AM05 run on La-Fe-Ru-Co compound La3Fe2RuCo6 (C2/m) finished: net magnetization = 0.80 Bohr magnetons per atom
HISS run on Fe-Co-Ir compound Fe2CoIr6 (P-31m) finished: net magnetization = 0.99 Bohr magnetons per atom
HSE06 hybrid DFT run on gamma′-Ni3Al, (110)-plane biaxial strain: +3.6% finished: net magnetization = 0.32 Bohr magnetons per atom [lab value: unstrained Ni3Al (Pm-3m): saturation moment per atom 0.0563 μB (magnetization measurement)]
PBEsol+SOC run on Mg2Co3Ga (R-3m), +1% biaxial strain in the (0001) plane finished: net magnetization = 0.63 Bohr magnetons per atom
DFT (PBEsol) run on V-Pt-Al compound VPt2Al (Fm-3m) finished: net magnetization = 0.45 Bohr magnetons per atom
r2SCAN+SOC run on L12 CrPt3, (001)-plane biaxial strain: -0.75% finished: net magnetization = 0.75 Bohr magnetons per atom [lab value: unstrained CrPt3 (Cu3Au type, Pm-3m): saturation moment per atom 0.545 μB (0 K, ordered state)]
r2SCAN+SOC run on Ag-Rh-Zn compound Ag2Rh3Zn (P4/mmm) finished: net magnetization = 0.31 Bohr magnetons per atom
SCAN run on Mn2PtGe (manganese platinum germanide) (P4/mmm), ε_[100] = -1.2%, uniaxial finished: net magnetization = 1.99 Bohr magnetons per atom
MS1 run on ilmenite-type MnNiO3 (R-3) finished: net magnetization = 0.20 Bohr magnetons per atom [lab value: saturation moment per atom 0.088 μB (298 K, room temperature, not ground state)]
HISS run on Mg-Sc-Rh compound MgSc2Rh (P4mm), at p = 6 GPa finished: net magnetization = 0.26 Bohr magnetons per atom
r2SCAN meta-GGA run on Zr2Hf2CoIrSi4 (C222) finished: net magnetization = 0.17 Bohr magnetons per atom
r2SCAN meta-GGA run on Ti-Pt-Al compound TiPtAl2 (Fm-3m) finished: net magnetization = 0.56 Bohr magnetons per atom
DFT (PBEsol) run on Mg-Ti-Sn compound MgTi2Sn (P4/mmm), cell parameters taken from MgSc2Sn (remark: doubtful) finished: net magnetization = 0.00 Bohr magnetons per atom
HSE06 hybrid DFT run on GdAsO4 (I41/amd), strained +2.25% in shear between [110] and [001] finished: net magnetization = 1.17 Bohr magnetons per atom
r2SCAN+SOC run on KTiF2Cl2 (P4/mmm) finished: net magnetization = 0.17 Bohr magnetons per atom
optB86b-vdW run on L10 NiPt (P4/mmm) finished: net magnetization = 0.52 Bohr magnetons per atom [lab value: Ni0.5Pt0.5 (alloy, Fm-3m): saturation moment per atom 0.22 μB (average moment per atom)]